With DFT (r2SCAN), we obtain for the (130) tetragonal TaNb$_{4}$Fe$_{4}$P$_{4}$ surface in I4/m an electron work function of 4.35 eV.
Calculations on Ir2O3F in P-1 with DFT (r2SCAN) (remark: the magnetic order is undecided) yield a magnetic moment of 0.05 μB per atom.
Calculations on hexagonal Co$_{3}$Rh$_{5}$ in P6$_{3}$/mmc with DFT (r2SCAN) yield a volume per atom of 12.8 A^3/atom.
With r2SCAN+U+rVV10, we obtain for tetragonal Ba$_{4}$ZnScOsMoO$_{12}$ in P4/mmm a magnetic moment of 0.00 μB per atom.
Calculations on monoclinic Fe$_{2}$Ti$_{2}$O$_{7}$ in Cc with r2SCAN+U yield a volume per atom of 10.3 A^3/atom.
Calculations on tetragonal SrCaAgF$_{5}$ in P4/mmm with DFT (r2SCAN) yield a mass density of 3.63 g cm⁻³, an energy above the lowest-energy combination of other phases of 163 meV per atom and a cohesive energy of 4.70 eV per atom.
Calculations on rhombohedral molybdic anhydride in R-3c with DFT (r2SCAN) yield a volume per atom of 12.7 A^3/atom. In the lab, MoO3 (Pnma) shows a volume of 12.69 Å³/atom (diffraction).
With r2SCAN+U, we obtain for the A-site-ordered perovskite Fe₄Cu₃SmO₁₂ (211) surface (remark: may be polar) a surface energy σ of 1.50 J/m2.
With hybrid DFT (HSE06), we obtain for hexagonal barium monoferrite in P6$_{3}$ a calculated bandgap of 4.61 eV.
Calculations on AgCu2AsS4 in I-42m with AFQMC on cohesion (against r2SCAN) yield an AFQMC correction to E$_{coh}$ of 0.01 eV per atom.
With DFT (r2SCAN), we obtain for rhombohedral Zn$_{3}$In$_{2}$O$_{4}$ in R3m a magnetic moment of 0.00 μB per atom.
With DFT (r2SCAN), we obtain for orthorhombic Ge$_{5}$RuO$_{12}$ in Cmmm a mass density of 6.34 g cm⁻³, an energy above the lowest-energy combination of other phases of 13 meV per atom and a cohesive energy of 5.02 eV per atom.
Calculations on Ti2Mn in I4/mmm with DFT (r2SCAN) yield a magnetic moment of 0.38 μB per atom.
With DFT-PBEsol, we obtain for Fe2VGe in Fm-3m a magnetic moment of 0.00 μB per atom.
Calculations on La3FeTl in P63/mmc with DFT (r2SCAN) yield a volume per atom of 29.1 A^3/atom.
Calculations on monoclinic Cd$_{4}$GeTe$_{2}$Se$_{4}$ in Cc with HSE06+D3 yield a volume per atom of 27.4 A^3/atom.
With r2SCAN+U, we obtain for monoclinic SrTi$_{3}$O$_{4}$ in P2$_{1}$/m a volume per atom of 12.9 A^3/atom.
Calculations on CrMoF7 in P-1 with r2SCAN+U yield a magnetic moment of 0.00 μB per atom.
Calculations on monoclinic TaNbSi$_{2}$N$_{6}$ in P2$_{1}$/c with DFT (r2SCAN) yield an E$_{f}$ of -1.18 eV per atom.
With r2SCAN+U, we obtain for orthorhombic lithium cobalt arsenate in Pnma a maximum on-site magnetic moment of 2.61 Bohr magnetons, a magnetization of 0.00 T and an energy of the lowest non-ferromagnetic order relative to the ferromagnetic state of -13 meV per magnetic atom.
Calculations on rhombohedral dimolybdenum trioxide in R-3c with hybrid DFT (HSE06) yield a volume per atom of 10.7 A^3/atom.
With DFT (r2SCAN), we obtain for α-phosphorus(V) nitride in C2/c a magnetic moment of 0.00 μB per atom.
Calculations on trigonal RbAgSnBi$_{2}$ in P3m1 with DFT (r2SCAN) yield an E$_{f}$ of -0.19 eV per atom.
Calculations on trigonal strontium digermanide with DFT (r2SCAN) yield a magnetic moment of 0.00 μB per atom.
With r2SCAN+rVV10, we obtain for Bi2Sb3P3 in C2/c a magnetic moment of 0.00 μB per atom.
Calculations on RbInGeCl6 in P-1 with the learned potential PET-MAD, at its own relaxed structure and not DFT's yield a MLIP-relaxed volume of 31.29 A^3/atom, a formation energy from a machine learning potential at its own optimized geometries of -1.442 eV per atom and a machine-learned force field energy above the hull of competing phases at MLFF-optimised geometries of 21 meV per atom.
With DFT (r2SCAN), we obtain for triclinic Li$_{4}$MoO$_{5}$ in P-1 a magnetic moment of 0.00 μB per atom.
Calculations on alpha-SnS in Pnma (no spin) with r2SCAN+rVV10 yield an E$_{f}$ of -0.52 eV per atom. In experiments on SnS (Pnma), the formation enthalpy is -100 kJ/mol, or -0.518 eV/atom (298 K).
With DFT (r2SCAN), we obtain for the (010) surface of Sr3BiMnFeTa2O12 in Cc a surface energy σ of 1.27 J/m2.
Calculations on monoclinic Sc$_{3}$GaO$_{4}$ in P2$_{1}$/c with DFT (r2SCAN) yield a mass density of 4.38 g cm⁻³, an energy above the lowest-energy combination of other phases of 94 meV per atom, a cohesive energy of 6.49 eV per atom and a total DOS at the Fermi energy of 0.06 per eV per atom.
Calculations on monoclinic Pd$_{5}$Se$_{2}$ in C2/c with DFT (r2SCAN) yield a B$_{0}$ of 128 GPa.
Calculations on Y3ScSi3 in P21/c with DFT (r2SCAN) (remark: the magnetic order is undecided) yield a maximum on-site magnetic moment of 0.26 Bohr magnetons, a magnetization of 0.09 T, an abs((N_↑ − N_↓)/(N_↑ + N_↓)) at E$_{F}$ of 31 % and an energy of the lowest non-ferromagnetic order relative to the ferromagnetic state of 5 meV per magnetic atom.